## TlAgSe in #129
PBEsol results
ΔHf: -0.2 eV/atom
experiment: TlAgSe (Pnma): formation enthalpy -74.3 kJ/mol (298 K, EMF)

## Ta2VMn in P4/mmm
revTPSS results
remark: doubtful: it includes the strain energy of another functional's geometry
ΔHf: -0.1 eV/atom

## Ti4In in Immm
r2SCAN results
ΔHf: -0.1 eV/atom

## Os4Ga in I4/m
r2SCAN results
ΔHf: 0.2 eV/atom

## NaScS₂ in #156
MACE-MPA-0 (machine-learned potential) results
ΔHf: -1.7 eV/atom

## Ti₂CdAu in #25, m/n superlattice, m = 3, n = 3
r2SCAN results
ΔHf: -0.2 eV/atom

## La₂Au₂AlInGa₄ in #25, m/n superlattice, m = 1, n = 1
PBEsol results
ΔHf: -0.7 eV/atom

## HfZrI₄Cl₂ in #6, m/n superlattice, m = 2, n = 2
optPBE-vdW results
remark: doubtful: it includes the strain energy of another functional's geometry
ΔHf: -1.5 eV/atom

## LiHg₂InS₄ in #82
rSCAN results
ΔHf: -0.7 eV/atom

## SrCaAg₂As₂ in #164
RPA@r2SCAN results
ΔHf: -0.8 eV/atom

## MnFeB in #125, m/n superlattice, m = 2, n = 2
PBEsol results
ΔHf: -0.4 eV/atom

## SnGeSi2C2 in Pmm2, 2 + 2 superlattice
r2SCAN results
ΔHf: 0.5 eV/atom

## Co₄Al₄GaGe in #164, m/n superlattice, m = 1, n = 1
SevenNet-l3i5 (machine-learned potential) results
ΔHf: -0.5 eV/atom

## CaMg2InO in P4/mmm
RPA@r2SCAN results
ΔHf: -1.2 eV/atom

## YCoFeSiGe in P-4m2, 1 + 1 superlattice
PET-OMat-S (machine-learned potential) results
ΔHf: -0.7 eV/atom

## Mg2PtCu3 in R-3m
r2SCAN results
ΔHf: -0.4 eV/atom

## Zn₄S₂TeSe in #82, m/n superlattice, m = 1, n = 1
PET-OMat-S (machine-learned potential) results
ΔHf: -0.7 eV/atom

## Zr₂CdC in #63
r2SCAN results
ΔHf: -0.7 eV/atom

## Mg₄RhAu₂Ag in #166
BLYP results
remark: doubtful: it includes the strain energy of another functional's geometry
ΔHf: -0.6 eV/atom

## YLuNb2O8 in C2, 1 + 1 superlattice
r2SCAN results
ΔHf: -3.5 eV/atom

## Ba₂SnPbO₆ in #123, m/n superlattice, m = 2, n = 2
LDA results
remark: doubtful: it includes the strain energy of another functional's geometry
ΔHf: -2.4 eV/atom

## Mg₂YGe₂ in #139
WC results
remark: doubtful: it includes the strain energy of another functional's geometry
ΔHf: -0.5 eV/atom

## Sc₈FeRuCo₂ in #89, m/n superlattice, m = 1, n = 1
OFR2 results
remark: doubtful: it includes the strain energy of another functional's geometry
ΔHf: -0.2 eV/atom

## PdAuSn₈ in #21, m/n superlattice, m = 1, n = 1
mBEEF results
remark: doubtful: it includes the strain energy of another functional's geometry
ΔHf: -0.2 eV/atom